DFT results

Crystal, Symmetry, Functional, Result, measured
La₂Pd₃CuGe₄, P4̄m2, r²SCAN, K_0 113 GPa, -
CsEuI₃, P4/mbm, r2SCAN+rVV10 shifted to the HSE06 gap, refractive index n (λ → ∞) 1.78; electronic contribution to the dielectric constant 3.17; refractive index at a wavelength of 589 nm 1.82; long-wavelength refractive-index anisotropy 0.001; birefringence Δn at 589 nm 0.001; Abbe coefficient 25, -
Ir2Ta9S6, P-62m, r²SCAN, Fermi-level DOS projected onto Ir 5d orbitals (per eV per Ir atom) 0.48; Fermi-level DOS projected onto Ta 5d orbitals (per eV per Ta atom) 0.46; Fermi-level DOS projected onto S 3p orbitals (per eV per S atom) 0.054, -
LaPd₄Ga₈, I4/mmm, r²SCAN, D(E_F) 0.31 per eV per atom, -
Sr₃BiSe₄, I4/mmm, r2SCAN+rVV10, real part of the dielectric function at 633 nm 1.9; ε″(633 nm) 0.25, -
Sr₆Au₂N, P2₁/c, HSE, calculated band gap 0.00 eV, -
Pb₂PdCl₆, P2₁/c, HSE, calculated smallest valence-to-conduction band separation at the same k-point 2.98 eV; bandgap calculated with spin–orbit coupling (SOC) 2.83 eV; calculated minimum vertical band gap in the presence of SOC 2.94 eV, -
2H-tungsten disulfide, P6₃/mmc, r2SCAN+rVV10 shifted to the HSE06 gap, n_o(589 nm) 4.22; refractive index along the c axis at 589 nm 2.94, "refractive index = 3.75 (at 1550 nm, in the basal plane, spectroscopic ellipsometry), refractive index = 2.44 (layered, uniaxial, at 1550 nm, along c, spectroscopic ellipsometry)"
SrBiTaO₆, P3̄1c, r²SCAN, hole eff. mass (ab plane) 7.7 m0; c-axis hole effective mass 4.6 m0, -
Nb₄CoRh₅, P1̄, r²SCAN, D(E_F) 0.72 per eV per atom, -
Ru₄Al₃B₂, P4/mmm, r²SCAN, mean atoms-in-molecules (AIM) charge on Ru -1.28 e; mean atoms-in-molecules (AIM) charge on Al 1.97 e; mean atoms-in-molecules (AIM) charge on B -0.40 e, -
Rb2NaCeBr6, P21/c, r2SCAN+U, 4p orbital population per Rb atom (occupied states) 6.0; band center ε_4p − E_VBM of occupied Rb states -10.36 eV; 5d orbital population per Ce atom (occupied states) 1.6; 4f orbital population per Ce atom (occupied states) 1.2; band center ε_4f − E_VBM of occupied Ce states -0.15 eV; 4p orbital population per Br atom (occupied states) 5.6, -
BaYAgS₃, P2₁/m, HSE, calculated smallest valence-to-conduction band separation at the same k-point 2.03 eV; bandgap calculated with spin–orbit coupling (SOC) 1.96 eV, -
Hf₄IrAg, P4/mmm, r²SCAN, average Bader volume per Hf atom 17.7 Å3; average Bader volume per Ir atom 23.8 Å3; average Bader volume per Ag atom 23.2 Å3, -
SmBCO, Pmmm, r²SCAN, average interband dielectric loss factor ε″ over the 800–2500 nm band 6.8, -
ScNi₄Ga₂Al, R3̄m, r²SCAN, Fermi-level DOS projected onto Sc 3d orbitals (per eV per Sc atom) 0.45; Fermi-level DOS projected onto Ni 3d orbitals (per eV per Ni atom) 0.49; Fermi-level DOS projected onto Ga 4s orbitals (per eV per Ga atom) 0.059; Fermi-level DOS projected onto Ga 4p orbitals (per eV per Ga atom) 0.34; Fermi-level DOS projected onto Al 3p orbitals (per eV per Al atom) 0.14, -
Ca2Zn7In, P-4m2, r²SCAN, "ħω_p (intraband, unscreened) 6.53 eV; lowest unscreened intraband plasma energy over electric-field directions 5.90 eV; lowest plasmon energy 11.38 eV; plasmonic quality factor −ε_1/ε_2 at 633 nm 0.98; solar energy absorption of an opaque layer 27 %; fraction of daylight transmitted by a 10-nm-thick film 30 %", -
Y₂RuSn, P4/mmm, r²SCAN, modulus of rigidity 31.7 GPa; E-modulus 83.9 GPa; ν 0.33; density 7.06 g/cm³; B 79.1 GPa; universal anisotropy index A^U 1.0, -
BaSr2Pt2, P4/mbm, r²SCAN, worst-axis ρ_0λ 70.7 ×10⁻¹⁶ Ω m², -
Na₂CaVO(PO₄)₂, Pnma, r2SCAN+U, mean atoms-in-molecules (AIM) charge on Na 0.89 e; mean atoms-in-molecules (AIM) charge on Ca 1.67 e; mean atoms-in-molecules (AIM) charge on V 2.20 e; mean atoms-in-molecules (AIM) charge on P 3.87 e; mean atoms-in-molecules (AIM) charge on O -1.49 e, -
CuGa₂Se₄, P4̄2m, r²SCAN, plasma frequency 2.61 eV; root-mean-square Fermi velocity 3.24 ×10⁵ m/s; λ × ρ_0 24.4 ×10⁻¹⁶ Ω m²; minimum plasma energy ħω_p 1.76 eV; maximum plasma frequency 2.94 eV; ρ_0λ along the best axis 20.2 ×10⁻¹⁶ Ω m², -
Y₂CuGa, P2₁/m, r²SCAN, magnetization 0.018 T; DOS spin polarization at E_F 34 %, -
SrZn₅Ga₇, Imm2, r²SCAN, volume per atom 17.6 Å³ per atom, -
Ca8Mg2Pd, C2/m, r²SCAN, ε_2 at 0.5 eV excluding the intraband (Drude) term 86; ε_2 at 0.75 eV excluding the intraband (Drude) term 39; ε_2 at 1 eV excluding the intraband (Drude) term 21; ε_2 at 1.25 eV excluding the intraband (Drude) term 13; ε_2 at 1.5 eV excluding the intraband (Drude) term 8.0; ε_2 at 2 eV excluding the intraband (Drude) term 4.9, -